Calculated properties

Q: What does PBE+D3(BJ) give for 3R-MoSSe (R3m) (biaxial ε∥ = +2%, (0001) plane)?
A: The lowest zone-center optical phonon frequency (negative if imaginary) is 203.4 cm^-1, the one-third of the trace of the high-frequency dielectric tensor is 14.52 and the directionally averaged long-wavelength refractive index is 3.810.

Experimentally, unstrained LiMnO2 (Pmmn) has an ordered moment of 3.69 μB (for Mn, 11 K, neutron powder diffraction).
Q: What does PBE give for lithium manganese(III) oxide (LiMnO2) (P-1) (biaxial ε∥ = -1.5%, (001) plane)?
A: The harmonic mean of the directional hole effective masses is 2.133 mₑ, the largest local spin magnetic moment μ_spin is 3.458 Bohr magnetons, the E_strained − E_unstrained is 4.135 meV atom⁻¹ and the avg. in-plane stress (+ = tension) is -4.364 GPa.

Task: estimate the PET-OMAD-S (machine-learned potential) result for Li3Zn (Fm-3m).
Answer: lowest zone-center optical phonon frequency (negative if imaginary) 180.7 cm^-1

Measurements on Cu2O (Pn-3m) find a volume of 12.96 Å³/atom (diffraction).
Task: estimate the PBEsol+SOC result for cuprite (cuprous oxide).
Answer: mean atomic volume 13 A^3/atom

Task: estimate the PBEsol result for CrMnB8 (C2/m) (biaxial ε∥ = +1%, (001) plane).
Answer: maximum distance from B to its first-shell neighbors 2.211 Å and strain perpendicular to the (001) plane -0.516 %

Q: What does rev-vdW-DF2 give for Sn3Si2C3 (P3m1) (using the Ge3Si2C3 cell parameters)?
A: The density of states within about 0.2 eV of the Fermi energy is 0.242 states/eV per atom.

When unstrained Bi2Pd (I4/mmm) is measured, the volume is 24.46 Å³/atom (diffraction).
Q: What does LDA give for tetragonal Bi2Pd (biaxial ε∥ = +2.4%, (001) plane)?
A: The mean atomic volume is 24 A^3/atom.

Q: What does rev-vdW-DF2 give for zinc-blende hafnium carbide?
A: The calculated band gap is 0.2 eV.